First-principles data

| formula | space group | functional | remark | total magnetic moment per atom [μ_B/atom] | expt. |
|---|---|---|---|---|---|
| cubic TiTa3N4 | Pm-3m | r2SCAN | - | 0.0 | - |
| orthorhombic RbCoO2 | Pna2_1 | r2SCAN | - | 0.0 | - |
| orthorhombic Li3SbS4 | Pmn2_1 | r²SCANh | - | 0.0 | - |
| NaFeO2 | Pna21 | HSE06 | - | 0.0 | NaFeO2 (R-3m): saturation moment per atom = 1.25 μB (in a saturating field, pulsed-field magnetization to 25 T) |
| triclinic Rb2SrBeH6 | P-1 | r2SCAN | - | 0.0 | - |
| monoclinic MoMn3AlAs4 | Pm | r²SCAN+rVV10 | the magnetic order is undecided | 1.1 | - |
| CaB2H8 | Ccce | r2SCAN | - | 0.0 | - |
| monoclinic V5Ru2Pt3 | P2/m | r2SCAN | - | 0.0 | - |